Compound, Symmetry, System, Method, Result, experiment
C5H5I3GaN, P2_1/c, -, BEEF-vdW, mean atomic volume 22.1 Å3/atom, -
CoCu3, Cmcm, parallel spin configuration, HISS, DOS near E_F (about ±0.4 eV) 0.259 states/eV per atom; spin polarisation near the Fermi level -8.27 %; largest on-site spin moment 1.981 μ_B, -
RbNaCuP, P21/m, -, PBEsol, mean atomic volume 25.3 Å3/atom, -
MnAl2B2, P4/mbm, -, PBEsol+SOC, magnetization M 0.15 μB per atom, -
Mg2TaN3, C2/m, -, r2SCAN, ΔH_f -1.32 eV/atom, -
ordered TiV2Mo0.5W0.5Ge2, Cm, -, MACE-MPA-0 (machine-learned potential), shear modulus (VRH average) 54.70 GPa; Young's modulus E in the Hill approximation 146.4 GPa; VRH Poisson's ratio 0.338; polycrystalline longitudinal sound velocity 5.236 km/s; polycrystalline transverse sound velocity 2.588 km/s; Debye temperature from elastic constants 352.8 K, -
C14H4F6N4, P-1, -, HSE06+D3(BJ), mean atomic volume 11.2 Å3/atom, "volume = 11.05 Å³/atom (100 K, diffraction)"
ScFeGe, I4/mmm, "AFM, alternating (100) planes", PBEsol, mean atomic volume 15.7 Å3/atom, -
elpasolite Cs2NaTbCl6, -, -, PBEsol, VRH Poisson's ratio 0.277; polycrystalline longitudinal sound velocity 3.164 km/s; polycrystalline transverse sound velocity 1.757 km/s; Debye temperature from elastic constants 186.6 K, -
Sc6BC, P2/m, -, r2SCAN, cell length a 6.073 Å; lattice constant b 3.253 Å; c-axis length 8.468 Å; density ρ 2.941 g/cm³; mean NN distance 2.534 Å; angle β between the conventional lattice vectors a and c 99.05 degrees, -
MoIrCo5Al, Amm2, -1.5% biaxial strain in the (100) plane, PBEsol, energy difference ΔE with respect to the unstrained lattice 9.293 meV/atom; half-trace of the in-plane stress tensor (compression negative) -8.568 GPa, -
CaCdOS, P63mc, +1.5% uniaxial strain along [0001], HSE06, cell length a 3.834 Å; c-axis length 12.49 Å; density ρ 4.187 g/cm³; mean NN distance 2.291 Å; minimum first-shell coordination distance d_min of Ca 2.340 Å; d_max from Ca to its first coordination shell 2.340 Å, -
BaCu2P2, I4/mmm, (100)-plane biaxial strain: +3.6%, v2-sregTM, DOS near E_F (about ±0.2 eV) 0.540 states/eV per atom, -
CoO, P42/mmc, -, PBEsol, DOS near E_F (about ±0.2 eV) 1.086 states/eV per atom; mean carrier speed at the Fermi energy 1.633 10⁵ m/s; spin polarisation near the Fermi level -67.00 %; largest on-site spin moment 0.481 μ_B, "CoO (NaCl type): ordered moment = 3.8 μB (for Co, low temperature, type 2 structure, moment 11.5 deg from [001], neutron diffraction)"
ordered Hf2In0.5Ga0.5, C2/m, -, r2SCAN, average of the 12 shortest interatomic distances from the Hf site 3.112 Å, -
CoRuNi16, C2/m, -, HSE12s, magnetization M 0.96 μB per atom, -